## Co1 Cu1 Nb1 Ni1 (space group No. 47)
DFT-HSE06 results
E_f: 0.23 eV per atom

## Br2 Cl4 K1 Ni1 Sb1 (space group No. 5)
DFT-PBEsol results
magnetic moment per atom: 0.22 μB per atom

## Ca2 Ge1 Mg2 Si1 (space group No. 31)
DFT-r2SCAN results
cell volume per atom: 22.9 Å^3/atom

## ilmenite LiNbO₃, under uniaxial strain of +2.25% in the [11̄00] direction, other dimensions fixed
DFT-HSE06 results
remark: doubtful
harmonic mean of the directional hole effective masses: 1.759 m_0

## Co6 Fe1 Pt1 (space group No. 65)
optPBE-vdW results
cell volume per atom: 11.8 Å^3/atom

## Ga7 Ni2 Sc1 (space group No. 139)
DFT-PBEsol results
calculated energy gap: 0.00 eV

## Bi1 Li7 O6 (space group No. 146)
rVV10 results
remark: doubtful
harmonic mean of the directional hole effective masses: 2.848 m_0

## N1 O2 (space group No. 2), under 3 GPa pressure
r2SCAN+D3(BJ) results
cell volume per atom: 11.0 Å^3/atom
expt.: N1 O2 (P21/c) at ambient pressure: volume = 13.54 Å³/atom (228 K, diffraction)

## Ca1 Cu2 Ge1 S4 (space group No. 121)
AK13 results
remark: doubtful
electron band mass: 1.49 m_0

## AuGe4GaSb4 (space group P2), at 3 GPa
optPBE-vdW results
electronic density of states near the Fermi level (within about 0.2 eV): 0.460 states/eV per atom

## Mo2 S5 Ta1 Te1 (space group No. 156)
r2SCAN+D3(BJ) results
electronic density of states near the Fermi level (within about 0.2 eV): 0.273 states/eV per atom
Hill-averaged shear modulus GH: 37.33 GPa
Hill-averaged Young's modulus: 91.79 GPa
C11: 207.4 GPa
C12: 57.16 GPa
C13: 13.20 GPa

## InAlPSb (space group P21/m)
DFT-r2SCAN results
E_f: -0.15 eV per atom

## Lu1 Po1 (space group No. 225)
DFT-PBEsol results
electronic density of states near the Fermi level (within about 0.2 eV): 0.676 states/eV per atom
avg. Fermi velocity vF: 6.868 10⁵ m/s

## Ge4 Sc1 Ti1 Zr4 (space group No. 83), using the ScZr₄TiSi₄ cell parameters
DFT-PBEsol results
C33: 227.4 GPa
C44: 121.4 GPa
polycrystalline Poisson's ratio ν (Hill average): 0.251
longitudinal wave velocity of the polycrystalline aggregate: 6.247 km s⁻¹
transverse acoustic velocity vT in polycrystalline form: 3.602 km s⁻¹
Debye temperature ΘD from the average sound velocity: 456.4 K

## Li1 Pt2 V1 (space group No. 123)
DFT-PBEsol results
C13: 88.75 GPa
C44: 107.0 GPa
transverse acoustic velocity vT in polycrystalline form: 2.486 km s⁻¹
Debye temperature ΘD from the average sound velocity: 345.7 K

## Ge1 O4 Sr2 (space group No. 64), using the Sr₂SnO₄ cell parameters
B3PW91 results
calculated energy gap: 3.80 eV

## Mg1 Sc2 Te4 (space group No. 166)
PET-MAD-S 1.6+D3(BJ) (machine-learned potential) results
E_f: -1.29 eV per atom

## Hf5WZn2 (space group I4/mmm)
HISS results
electronic density of states near the Fermi level (within about 0.2 eV): 0.533 states/eV per atom

## Al3 Co1 Ir8 Ti4 (space group No. 123), under 8 GPa pressure
MACE-MPA-0 (machine-learned potential) results
cell volume per atom: 13.9 Å^3/atom

## Ne (space group No. 229)
HSEsol results
calculated smallest direct gap: 14.70 eV
expt.: Ne (fcc, Fm-3m): band gap = 21.7 eV

## Li2 Pb1 S2 Se2 Sn1 (space group No. 5)
DFT-PBEsol results
calculated energy gap: 1.64 eV

## Mg2 Ni1 (space group No. 225)
CHGNet 0.3.0 (machine-learned potential) results
B0: 49 GPa

## CaN6 (space group Fddd), -3.6% biaxial strain in the (100) plane, other dimensions held
DFT-PBEsol results
electron band mass: 0.78 m_0

## Cd1 Se3 Sn1 Zn1 (space group No. 156)
DFT-PBEsol results
electronic density of states near the Fermi level (within about 0.2 eV): 0.129 states/eV per atom